DFT results

[DFT-r2SCAN] Ti₃Zn₂Sn in #123, at the lattice parameters of Ti₃Zn₂Ga (remark: without LO-TO splitting): ω_max(Γ) = 275 cm⁻¹
[rVV10] Cu₂SnCl₆ in #146, -1.5% (0001) biaxial strain (remark: without LO-TO splitting): ω_max(Γ) = 279 cm⁻¹
[PET-OMAD-S (machine-learned potential)] ZrAl2Ga in P4/mmm (remark: without LO-TO splitting): ω_max(Γ) = 309 cm⁻¹
[DFT-HSE06] Sr₄Zn in #139 (remark: without LO-TO splitting): ω_max(Γ) = 108 cm⁻¹
[PET-OMAD-S (machine-learned potential)] Cs₂PdS₂ in #71 (remark: without LO-TO splitting): ω_max(Γ) = 313 cm⁻¹
[MACE-MPA-0 (machine-learned potential)] ZrTiNi₂Ge₄ in #99, P = 15 GPa (remark: without LO-TO splitting): ω_max(Γ) = 311 cm⁻¹
[DFT-PBEsol] KLi2F3 in Immm, +1.6% biaxial strain in the (010) plane (remark: without LO-TO splitting): ω_max(Γ) = 445 cm⁻¹
[PET-OMAD-S (machine-learned potential)] IrCu in #166 (remark: without LO-TO splitting): ω_max(Γ) = 251 cm⁻¹
[DFT-PBEsol] LiO (lithium peroxide) in #187 (remark: without LO-TO splitting): ω_max(Γ) = 836 cm⁻¹ [experimental value: LiO (P63/mmc): highest zone-centre phonon = 790 cm⁻¹ (powder, Raman)]
[GFN1-xTB (tight binding)] Sn3Si7 in R3m (remark: without LO-TO splitting): ω_max(Γ) = 494 cm⁻¹
[DFT-r2SCAN] Ti₂GaN in #166, P = 10 GPa (remark: without LO-TO splitting): ω_max(Γ) = 637 cm⁻¹
[revPBE0] WMoO₆ in #160 (remark: without LO-TO splitting): ω_max(Γ) = 1084 cm⁻¹
[SevenNet-0 (machine-learned potential)] TiTa2Al4 in I4/mmm (remark: without LO-TO splitting): ω_max(Γ) = 368 cm⁻¹
[DFT-PBEsol] Cs3RbS2 in P-4m2 (remark: without LO-TO splitting): ω_max(Γ) = 176 cm⁻¹
[r²SCAN+rVV10] BN (boron nitride) in #187, under uniaxial strain of -1.5% in the [1-100] direction (remark: without LO-TO splitting): ω_max(Γ) = 1419 cm⁻¹ [experimental value: unstrained BN (hexagonal, AA' stacking, P63/mmc): highest zone-centre phonon = 1367 cm⁻¹ (infrared spectroscopy)]
[rigid-ion Morse (force field)] A-type gadolinium oxide, [1-100]–[0001] shear strain: +2.25% (remark: without LO-TO splitting): ω_max(Γ) = 500 cm⁻¹ [experimental value: unstrained Gd2O3 (Ia-3): highest zone-centre phonon = 569 cm⁻¹ (powder, Raman)]
[DFT-PBEsol] MoSi in P213, on the lattice of VSi (remark: without LO-TO splitting): ω_max(Γ) = 504 cm⁻¹
[DFT-HSE06] SiGe in #186 (remark: without LO-TO splitting): ω_max(Γ) = 421 cm⁻¹ [experimental value: Si0.5Ge0.5 (diamond-type random alloy, Fd-3m): highest zone-centre phonon = 490 cm⁻¹ (film, 300 K, Raman scattering)]
[DFT-PBEsol] AgCuIn2Te4 in I-42m, -2% biaxial strain in the (001) plane (remark: without LO-TO splitting): ω_max(Γ) = 183 cm⁻¹
[rVV10] SiAsS in P-1, -1.2% uniaxial strain along [100] (remark: without LO-TO splitting): ω_max(Γ) = 503 cm⁻¹
[DFT-r2SCAN] Sc4TiVCo6 in C2/m (remark: doubtful; without LO-TO splitting): ω_max(Γ) = 305 cm⁻¹
[MACE-MPA-0 (machine-learned potential)] wolframite-type nickel molybdate (remark: not the ground state; without LO-TO splitting): ω_max(Γ) = 799 cm⁻¹ [experimental value: highest zone-centre phonon = 852 cm⁻¹ (polycrystal, 295 K, Raman spectroscopy)]
[DFT-HSE06] Sc₄As₃Te in #65 (remark: without LO-TO splitting): ω_max(Γ) = 285 cm⁻¹
[MACE-MPA-0 (machine-learned potential)] YRh2NiB in P4/mmm (remark: without LO-TO splitting): ω_max(Γ) = 474 cm⁻¹